Computed values

Crystal, Symmetry, System, Functional, Average volume per atom [Å³ per atom], observed
BiGdO₁₈V₆, "P1, #1", -, r2SCAN, 15.2, -
As₂NiPrRh, "P4/nmm, #129", -, r2SCAN, 17.4, -
2H-S₂Ta, -, non-spin-polarized, r²SCAN+rVV10, 19.7, S2Ta (P63/mmc): volume 19.18 Å³/atom (diffraction)
TiTcSi, P-62m, -, LDA, 13.7, -
Co2PtGe4As2, P21/c, -, r2SCAN, 16.1, -
InNa₄O, "F-43m, #216", -, r2SCAN, 23.5, -
fresnoite-type Ba₂Ge₂O₈Ti, "P4bm, #100", -, r2SCAN, 15.9, Ba2Ge2O8Ti (Cmm2): volume 15.61 Å³/atom (diffraction)
TiRh3Al2, Cmme, -, r²SCAN-L, 13.9, -